First-principles data

Within r²SCAN, the (103) face of Rh2ZnGa (space group No. 123) is found to have a surface energy σ of 2.01 J m⁻². The (0001) face of La2ThB6C3 (space group No. 166) was studied in the study of adsorption in HSE06 (starting from r2SCAN's structures), where its DFT-HSE06 adsorption energy of atomic oxygen equals -2.55 eV. BiAuO2 (space group No. 15) was studied in G0W0@r2SCAN (with r2SCAN's spin-orbit coupling added), where its calculated minimum direct band gap (G0W0+SOC) equals 2.51 eV and its calculated difference between the direct and fundamental band gaps (G0W0+SOC) equals 0.27 eV. Within GGA-PBEsol, the (0001) surface of Zr5Sn3O (space group P63/mcm) is found to have a surface energy σ of 1.53 J m⁻². Sb2AsTe2 (space group C2/m) was studied in r2SCAN+D4, where its volume per atom equals 30.9 Å³/atom. Within r²SCAN, MgCoNi (space group No. 38) is found to have a surface energy of the most stable facet and termination of 1.18 J m⁻² and a WF of the most easily formed facet in its most stable termination of 3.98 eV. Pd13Al2 (space group P-1) was studied in GGA-PBEsol, where its volume per atom equals 14.4 Å³/atom. Within r²SCAN, Pd2Ag3 (space group No. 166) is found to have a mass per unit volume of 11.01 g/cm^3, a decomposition energy ΔEd (compound minus competing phases) of 10 meV/atom, an atomization energy per atom of 3.43 eV atom⁻¹ and a density of states at the Fermi energy of 0.43 per eV per atom. Within r²SCAN, Li5Tl2 (space group No. 166) is found to have an incompressibility of 26 GPa. Within r2SCAN+rVV10, Ti7MoN8 (space group No. 225) is found to have a magnetization M of 0.00 μB per atom. Within r²SCAN, the (110) surface of TbRuGa3 (space group Pm-3m) is found to have a surface energy σ of 1.47 J m⁻². Within a learned potential, in random cells that it relaxed and DFT didn't, SnGe (space group F-43m) is found to have an ordering energy from a machine-learning potential, with cells relaxed by the potential rather than by DFT of 30 meV/atom. The (110) surface of Co2MnSn (space group Fm-3m) (slab: large) was studied in RPBE, where its O adsorption energy (RPBE) equals -0.44 eV. Ag3Sb (space group No. 59) was studied in r²SCAN, where its formation energy per atom equals 0.05 eV atom⁻¹. In experiments on it, the formation enthalpy is 0.841 kJ/mol (extrapolated from 350–500 K, at 298 K, by a solid-state galvanic cell). MgZn15Si8O32 (space group C2) was studied in r2SCANh, where its calculated band gap equals 4.48 eV. Within r²SCAN, Bi8CoIn3Nb4O28 (space group No. 3) is found to have a volume per atom of 14.1 Å³/atom. Within the study of doping limits (r2SCAN, against HSE06's band edges), cadmium germanium phosphide chalcopyrite is found to have an n-type doping limit below the conduction band minimum of 0.01 eV, an EF − EV at the p-type doping limit of -0.07 eV and a larger of the doping-limit offsets EC − E_lim(n) and E_lim(p) − EV of 0.01 eV. Within r²SCAN, NiNbO4 (space group No. 12) (remark: the magnetic order is undecided) is found to have a magnetization M of 0.17 μB per atom. Within r²SCAN, ZnBeGe2N4 (space group No. 82) is found to have an ion-clamped dielectric constant (r²SCAN) of 5.27. AgZnGaSe3 (space group No. 21) was studied in HSE, where its calculated lowest direct bandgap equals 1.29 eV and its calculated electronic band gap Eg with SOC included equals 1.20 eV. Within HSE, SrCa5O6 (space group No. 12) is found to have a calculated band gap of 5.19 eV. MgCd2ZnTe4 (space group No. 82) was studied in the study of doping limits (r2SCAN, against HSE06's band edges), where its EF − EV at the p-type doping limit equals -0.08 eV and its n-type doping limit below the conduction band minimum equals -0.05 eV. Within GGA-PBEsol, α-NbPd3 is found to have an incompressibility of 228 GPa. Within r2SCAN+D4, Sb2TeSe2 (space group No. 166) is found to have a volume per atom of 29.2 Å³/atom. In the lab, Sb2TeSe2 (R3m) shows a volume of 28.79 Å³/atom (diffraction).